Q: What does rVV10 give for CdCl2-type cobalt chloride in R-3m (ε = +1.6% along [11-20], all other strain components zero)?
A: The maximum local spin moment is 2.508 μ_B, the strain-induced change in total energy is 1.147 meV atom⁻¹ and the axial stress under uniaxial loading (tensile positive) is 1.089 GPa.
In experiments on unstrained CoCl2 (rhombohedral, R-3m), the ordered moment is 3 μB (for Co, neutron diffraction).

Q: What does PBE+U give for CoFeO8Te3 in C2, monoclinic?
A: The maximum local spin moment is 3.740 μ_B.

Task: estimate the DFT (PBE) result for FeOCl in P2/c.
Answer: maximum local spin moment 3.638 μ_B

Task: estimate the PBEsol+U result for Mn1 Ni1 O6 Ti2 in R3, No. 146 (+1.12% shear strain between [11-20] and [0001]).
Answer: maximum local spin moment 4.487 μ_B

Task: estimate the DFT (PBE) result for EuZn$_{2}$Ge$_{2}$ in P4/nmm (strained +3% in shear between [110] and [001]).
Answer: maximum local spin moment 6.557 μ_B, strain-induced change in total energy 1.886 meV atom⁻¹ and shear stress σ$_{s}$ 1.014 GPa

Q: What does DFT (PBEsol) give for MnP-type iron arsenide in Pnma (under biaxial strain of +0.75% in the (100) plane)?
A: The maximum local spin moment is 0.928 μ_B, the strain-induced change in total energy is 1.235 meV atom⁻¹ and the average in-plane stress (tensile positive) is 2.038 GPa.
As measured, unstrained FeAs (orthorhombic MnP-type, Pnma) has an ordered moment of 0.5 μB (powder, for Fe, 12 K, neutron diffraction).

Task: estimate the RPBE result for Ni$_{2}$HfSnO$_{6}$ in R3.
Answer: maximum local spin moment 1.599 μ_B

Q: What does DFT (r2SCAN) give for LiVP2O7 in P21?
A: The maximum local spin moment is 1.870 μ_B.

Q: What does DFT (r2SCAN) give for Cs$_{2}$Mn$_{4}$Zn$_{2}$O$_{7}$ in P4$_{2}$/mnm?
A: The maximum local spin moment is 4.410 μ_B.

Task: estimate the hybrid DFT (HSE06) result for V$_{2}$WMoS$_{8}$ in P-6m2 (under biaxial strain of +1.5% in the (0001) plane).
Answer: maximum local spin moment 1.171 μ_B

Task: estimate the DFT (PBEsol) result for TiV$_{2}$NbS$_{8}$ in Pm (remark: doubtful).
Answer: maximum local spin moment 0.562 μ_B

Task: estimate the DFT (PBEsol) result for PbFe$_{2}$ZrO$_{6}$ in R3.
Answer: maximum local spin moment 3.704 μ_B